First-principles data

Crystal	Symmetry	System	Method	Calculated band gap Eg [eV]	experimental value
Bi₂Sn₃Sb₆	R3m	-	LDA	0.00	-
CsRbAgCl₇	I-4m2	-	RS-DDH	2.10	-
Y3OsZn2	P4/mmm	-	PBEsol	0.00	-
In₃Ga₃As₂Sb₄	P3m1	in the unit cell of In₃Al₃As₂Sb₄	HSE06	0.00	-
TiPd₂Sn	I4/mmm	-	HISS	0.00	-
ZnSiN₂	R3m	under 5 GPa	PBE0	2.94	-
tetragonal scheelite BiVO4	I41/a	+2% uniaxial strain along [001]	rMS-RPBEl	2.36	-
Ga₂PN	P4/mmm	-	rev-vdW-DF2	0.00	-
Ti2NiAu	P4mm	+1.2% biaxial strain in the (100) plane	HSEsol	0.00	-
SnGe₇	P-4m2	-	r2SCAN	0.00	SnGe7 (alloy, Fd-3m): band gap 0.49 eV (film, 4 K, photoluminescence peak)
MgCd₂Zn₂O₅	Imm2	-	HSE06	1.81	-
PtSi2	Fm-3m	on the lattice of NiSi2	r2SCAN	0.00	-
brookite TiO₂	Pbca	uniaxial strain ε = +1.6% along [001]	M05-2X	7.37	unstrained TiO2 (brookite, Pbca): band gap 3.13 eV
LaSi₂	I4₁/amd	in the unit cell of YSi₂	PBEsol+U	0.00	unstrained LaSi2 (I41/amd): band gap 0 eV (a metal, no gap)
VMoN	P4/nmm	in the unit cell of NbMoN	HSE06	0.00	-
CaAuAs	P6₃mc	in the unit cell of CaAuSb	HSE12	0.00	-